{"compound": "Na2WO4", "space_group": "Fd-3m", "method": "r2SCAN", "volume per atom [Å³ per atom]": 13.4, "experiment": "volume 13.59 Å³/atom (298 K, diffraction)"}
{"compound": "B1 LiCl", "method": "HSE06", "volume per atom [Å³ per atom]": 16.7, "experiment": "volume 17.00 Å³/atom (diffraction)"}
{"compound": "RuIn3", "space_group": "P42/mnm", "method": "LAK", "volume per atom [Å³ per atom]": 23.9}
{"compound": "B2 CsCl", "method": "BLYP", "volume per atom [Å³ per atom]": 40.2, "experiment": "volume 35.04 Å³/atom (diffraction)"}
{"compound": "K2NiF4-type Ba2ZrS4", "method": "LDA", "volume per atom [Å³ per atom]": 26.3}
{"compound": "YCd4O(BO3)3", "space_group": "Cm", "method": "PBE", "volume per atom [Å³ per atom]": 12.3, "experiment": "volume 11.94 Å³/atom (293 K, diffraction)"}
{"compound": "Pr2Te4O11", "space_group": "C2/c", "method": "r2SCAN+rVV10", "volume per atom [Å³ per atom]": 15.3, "experiment": "volume 15.30 Å³/atom (diffraction)"}
{"compound": "manganocolumbite (MnNb2O6)", "method": "HSEsol", "volume per atom [Å³ per atom]": 11.4, "experiment": "volume 11.73 Å³/atom (diffraction)"}
{"compound": "orthorhombic PtSi", "method": "MACE-MPA-0 (a learned potential that was trained on PBE), at its own relaxed structure and not DFT's", "volume per atom [Å³ per atom]": 15.2, "experiment": "volume 14.79 Å³/atom (diffraction)"}
{"compound": "zinc-blende InAs", "space_group": "F-43m", "method": "B3LYP", "volume per atom [Å³ per atom]": 29.9, "experiment": "volume 27.79 Å³/atom (diffraction)"}
{"compound": "La3Se4", "space_group": "I-43d", "method": "vdW-DF2", "volume per atom [Å³ per atom]": 29.6, "experiment": "volume 26.45 Å³/atom (diffraction)"}
{"compound": "Na2In2GeSe6", "space_group": "Cc", "method": "HSE06", "volume per atom [Å³ per atom]": 29.8, "experiment": "volume 28.33 Å³/atom (293 K, diffraction)"}
{"compound": "tetragonal BiOBr", "method": "revPBE", "remark": "it relaxed far from the starting structure", "volume per atom [Å³ per atom]": 29.4, "experiment": "volume 20.64 Å³/atom (diffraction)"}
{"compound": "Fe2SiO4", "space_group": "Pnma", "method": "vdW-DF3-opt2", "volume per atom [Å³ per atom]": 10.6, "experiment": "volume 10.78 Å³/atom (296 K, diffraction)"}
{"compound": "Ni3Ti-type HfPd3", "method": "PBEsol", "volume per atom [Å³ per atom]": 15.4, "experiment": "volume 15.57 Å³/atom (diffraction)"}
{"compound": "monoclinic KClO3", "method": "PBE", "volume per atom [Å³ per atom]": 18.9, "experiment": "volume 17.05 Å³/atom (diffraction)"}
{"compound": "CsB3O5", "space_group": "P212121", "method": "r2SCAN", "volume per atom [Å³ per atom]": 13.7, "experiment": "volume 13.35 Å³/atom (diffraction)"}
{"compound": "CoSb3 skutterudite", "method": "r2SCAN", "volume per atom [Å³ per atom]": 23.2, "experiment": "volume 23.69 Å³/atom (diffraction)"}
{"compound": "CsCl-type ScIr", "method": "rev-vdW-DF2", "volume per atom [Å³ per atom]": 16.5, "experiment": "volume 16.48 Å³/atom (diffraction)"}
{"compound": "epsilon-TeI4", "method": "BEEF-vdW", "volume per atom [Å³ per atom]": 50.5}
{"compound": "KOH", "space_group": "P21/c", "method": "SCAN", "volume per atom [Å³ per atom]": 13.3, "experiment": "volume 14.04 Å³/atom (diffraction)"}
{"compound": "TlBiTe2", "space_group": "R-3m", "method": "optB88-vdW", "volume per atom [Å³ per atom]": 35.9}
{"compound": "beta-Ti3Au", "space_group": "Pm-3n", "method": "RPBE", "volume per atom [Å³ per atom]": 17.1, "experiment": "volume 16.54 Å³/atom (diffraction)"}
{"compound": "Cs2ZnGe3Te8", "space_group": "P212121", "method": "r2SCAN+D4", "volume per atom [Å³ per atom]": 37.5, "experiment": "volume 35.86 Å³/atom (293 K, diffraction)"}
{"compound": "TlAgTe2", "space_group": "I-4m2", "method": "r2SCAN0", "volume per atom [Å³ per atom]": 29.4, "experiment": "volume 29.23 Å³/atom (diffraction)"}
{"compound": "stephanite (Ag5SbS4)", "method": "r2SCAN", "volume per atom [Å³ per atom]": 21.2, "experiment": "volume 20.87 Å³/atom (diffraction)"}
{"compound": "D022 TaPd3", "method": "BLYP", "volume per atom [Å³ per atom]": 16.3, "experiment": "volume 15.01 Å³/atom (diffraction)"}
{"compound": "YB6", "space_group": "Pm-3m", "method": "B3LYP", "volume per atom [Å³ per atom]": 9.8}
{"compound": "α-Fe2O3", "space_group": "R-3c", "method": "r2SCAN+D4", "volume per atom [Å³ per atom]": 9.9, "experiment": "volume 10.06 Å³/atom (diffraction)"}
{"compound": "K2AgIn3Se6", "space_group": "C2/c", "method": "HSE06", "volume per atom [Å³ per atom]": 31.1, "experiment": "volume 29.69 Å³/atom (293 K, diffraction)"}
{"compound": "C15 ZrV2", "space_group": "Fd-3m", "method": "vdW-DF2", "volume per atom [Å³ per atom]": 17.4, "experiment": "volume 17.23 Å³/atom (diffraction)"}
{"compound": "rock-salt CoO", "space_group": "Fm-3m", "method": "PBE+U", "volume per atom [Å³ per atom]": 10.0, "experiment": "volume 9.65 Å³/atom (diffraction)"}